DFT results

MACE-MPA-0 (machine-learned potential) run on cubic ScPdCdZn (F4̄3m) finished: mean atomic volume = 18 Å³ per atom
LDA run on hexagonal CaPtBi₂ (P6̄m2) finished: mean atomic volume = 27 Å³ per atom
HISS run on CoMn8 (I4/mmm) (remark: not the ground state; doubtful) finished: mean atomic volume = 10 Å³ per atom
CHGNet 0.3.0 (machine-learned potential) run on SrAlO3 (Pm-3m) finished: mean atomic volume = 11 Å³ per atom
vdW-DF2 run on Ti2VC2Si (P3m1) finished: mean atomic volume = 12 Å³ per atom
WC run on rhombohedral CaHOF (R3m), +1.6% biaxial strain in the (0001) plane finished: mean atomic volume = 14 Å³ per atom
r²SCAN run on WMnNiAl (F-43m) finished: mean atomic volume = 13 Å³ per atom
SevenNet-0 (machine-learned potential) run on rhombohedral TlInCl₃ (R3), +1.5% biaxial strain in the (0001) plane finished: mean atomic volume = 33 Å³ per atom
GGA-PBEsol run on orthorhombic Al₄PNSb₂ (Amm2) finished: mean atomic volume = 21 Å³ per atom
PBEsol0+SOC run on monoclinic fergusonite lutetium niobate, +2% biaxial strain in the (001) plane finished: mean atomic volume = 12 Å³ per atom
GGA-PBEsol run on monoclinic Cu₂Te₂S (C2/m), +3% biaxial strain in the (001) plane finished: mean atomic volume = 22 Å³ per atom
SevenNet-0+D3(BJ) (machine-learned potential) run on rhombohedral double perovskite Ba₂BiTaO₆ finished: mean atomic volume = 16 Å³ per atom
Stillinger-Weber (force field) run on rhombohedral zinc telluride (R3m) finished: mean atomic volume = 28 Å³ per atom [experiment: ZnTe (F-43m): volume = 28.22 Å³/atom (diffraction)]
LDA run on rhombohedral BTO (R3m) finished: mean atomic volume = 12 Å³ per atom [experiment: volume = 12.84 Å³/atom (diffraction)]
PET-OMat-S (machine-learned potential) run on Ta4CoSi (I422), +0.8% uniaxial strain along [110] finished: mean atomic volume = 16 Å³ per atom
r²SCAN run on tetragonal In₂GeTe (I4̄2d), +0.8% biaxial strain in the (001) plane finished: mean atomic volume = 33 Å³ per atom
MACE-MPA-0 (machine-learned potential) run on hexagonal Ti₂RhC (P6₃/mmc) finished: mean atomic volume = 13 Å³ per atom
GGA-PBEsol run on Ag (Fm-3m), -0.8% uniaxial strain along [111] finished: mean atomic volume = 17 Å³ per atom [experiment: unstrained Ag (Fm-3m): volume = 17.06 Å³/atom (diffraction)]
PET-MAD-S 1.6 (machine-learned potential) run on orthorhombic InAl₃P₂Bi₂ (Cmm2) finished: mean atomic volume = 27 Å³ per atom
GGA-PBEsol run on Ti4N (Pm-3m) finished: mean atomic volume = 14 Å³ per atom
LDA run on monoclinic BaAg₂SnS₂Te₂ (C2) finished: mean atomic volume = 27 Å³ per atom
r²SCAN run on cubic Co₇In (Fm3̄m) finished: mean atomic volume = 12 Å³ per atom
vdW-DF3-opt1 run on orthorhombic Ba₂ZnCd₃Ge₄ (C222) finished: mean atomic volume = 24 Å³ per atom
AM05 run on tetragonal lithium auride (P4/nmm), 2 + 2 superlattice finished: mean atomic volume = 16 Å³ per atom